Computed values

We ran DFT (r2SCAN) on Au3TlSi (Pm-3m) and found that its formation energy is 0.04 eV/atom.
When YGeTe3 (R-3, #148) is calculated with r2SCAN+D4, the mean electron effective mass is 0.62 m_e.
We ran the learned potential PET-MAD, at its own relaxed structure and not DFT's on Th3Si5N (P-62m, #189) and found that its volume in a learned potential, at its own relaxed structure is 20.92 Å³ per atom, its formation energy in a learned potential, at its own relaxed structures is -0.740 eV per atom and its energy above rivals in a learned potential, at its own relaxed structures is 114 meV per atom.
We ran DFT (r2SCAN) on Tl2Cu2Se3 (I4/mmm, #139) and found that its volume is 23.5 Å³/atom.
We ran r2SCAN+rVV10 on Tl2PbF4 (I4/mmm, #139) and found that its formation energy is -2.18 eV/atom.
We ran DFT (r2SCAN) on Lu(BF4)F2 (P21/m) and found that its density is 4.54 g/cm³, its energy above competing phases is 26 meV/atom and its cohesive energy is 5.67 eV/atom.
When Li2Mg2S3 (R-3m) is calculated with DFT (r2SCAN), the density is 2.29 g/cm³, the energy above competing phases is 21 meV/atom and the cohesive energy is 3.79 eV/atom.
We ran DFT (r2SCAN) on LiZnGa (Cmcm, #63) and found that its volume is 14.9 Å³/atom.
We ran r2SCAN+rVV10 on TlICl (P4/nmm, #129) and found that its theoretical band gap is 1.47 eV.
When LiAgO (P-6m2, #187) is calculated with hybrid DFT (HSE06), the theoretical least direct gap is 2.63 eV.
We ran DFT (r2SCAN) on Sc4Se4S (P-1, #2) and found that its volume is 21.6 Å³/atom.
We ran DFT (r2SCAN) on Hf3H2F10 (P-1, #2) and found that its net magnetic moment is 0.00 μB/atom.
When NaTlO (C2/m, #12) is calculated with G0W0 with spin-orbit coupling, the theoretical band gap is 1.71 eV.
When Na15Sn4 (I-43d, #220) is calculated with DFT (r2SCAN), the net magnetic moment is 0.00 μB/atom.
We ran HSE06, of the electrons alone, at long wavelengths on RbTlO2 (R-3m, #166) and found that its birefringence is 0.291 and its refractive index is 2.070.
When Rb2MgGeSe4 (C2) is calculated with r2SCAN+rVV10, the formation energy is -1.12 eV/atom.
When Li2TbTl (Fm-3m) is calculated with DFT (PBEsol), the volume is 19.4 Å³/atom.
We ran hybrid DFT (HSE06) on Bi2IBr (C2/m, #12) and found that its theoretical band gap is 1.07 eV. As measured, BiBr0.5I0.5 (alloy, C2/m) has a band gap of 0.1 eV (77 K, laser ARPES on cleaved).
When lithium chloride (LiCl) (P6_3/mmc, #194) is calculated with DFT (r2SCAN), the depth of absorption at 30.4 nm by TDDFT is 344.5 nm, the depth of absorption at 58.4 nm by TDDFT is 11.0 nm, the reflectance at 30.4 nm by TDDFT is 0.28 %, the reflectance at 58.4 nm by TDDFT is 7.9 % and the depth of absorption at 30.4 nm over that at 58.4 nm is 31.4.
When Li2BeZnAs2 (P-4m2) is calculated with DFT (r2SCAN) (remark: without LO-TO splitting), the highest zone-center phonon frequency is 425 cm-1.
We ran hybrid DFT (HSE06) on Li2BeH4 (Pmn21) and found that its theoretical band gap is 5.94 eV.
We ran hybrid DFT (HSE06) on KTaSiO5 (P4_1, #76) and found that its theoretical least direct gap is 5.71 eV and its theoretical band gap with spin-orbit coupling is 5.62 eV.
We ran DFT (r2SCAN) on KCu2BeS3 (Pmm2) and found that its volume is 17.9 Å³/atom.
When Ba6N3HI2 (P-3m1, #164) is calculated with r2SCAN+rVV10, the density is 5.42 g/cm³, the energy above competing phases is 12 meV/atom and the cohesive energy is 3.86 eV/atom.